Simulation summary

Task: estimate the r2SCAN+rVV10 result for Cd₉Te₇Se₂ [P4̄m2, no. 115].
Answer: formation energy from the elements -0.52 eV atom⁻¹

Task: estimate the DFT (r2SCAN) result for Fe₂PtGa [F4̄3m, no. 216].
Answer: formation energy from the elements -0.31 eV atom⁻¹

Q: What does DFT (r2SCAN) give for LuOs₂SiC [Cmcm, no. 63]?
A: The formation energy from the elements is -0.54 eV atom⁻¹.

Q: What does hybrid DFT (HSE06) give for barium aluminum tantalate [Fm3̄m, no. 225]?
A: The formation energy from the elements is -3.11 eV atom⁻¹.

Q: What does DFT (r2SCAN) give for Sc2Zr3In10Sn5 [F222]?
A: The formation energy from the elements is -0.31 eV atom⁻¹.

Q: What does r2SCAN+rVV10 give for 2H-carborundum [P6₃mc, no. 186]?
A: The formation energy from the elements is -0.32 eV atom⁻¹.
Measurements on SiC (3C, F-43m) find a formation enthalpy of -62.7 kJ/mol (298 K).

Task: estimate the DFT (PBEsol) result for SrZr₄N₅ [C2/m, no. 12].
Answer: formation energy from the elements -1.70 eV atom⁻¹

Q: What does r2SCAN+rVV10 give for silver indium ditelluride [P4̄m2, no. 115]?
A: The formation energy from the elements is -0.32 eV atom⁻¹.
When AgInTe2 (I-42d) is measured, the formation enthalpy is -123 kJ/mol, or -0.3187 eV/atom.

Task: estimate the DFT (r2SCAN) result for TaRe₃N₆ [P6₃/mcm, no. 193].
Answer: formation energy from the elements -0.30 eV atom⁻¹

Q: What does DFT (r2SCAN) give for TiTlPb [Fddd, no. 70]?
A: The formation energy from the elements is -0.01 eV atom⁻¹.

Task: estimate the r2SCAN+U result for CdTiO3 [Pnma].
Answer: formation energy from the elements -2.53 eV atom⁻¹
In experiments on CdTiO3 (R-3), the formation enthalpy is -1231 kJ/mol (298 K, Barin's thermochemical tables).

Task: estimate the hybrid DFT (HSE06) result for RbBiO₂ [C2/c, no. 15].
Answer: formation energy from the elements -1.29 eV atom⁻¹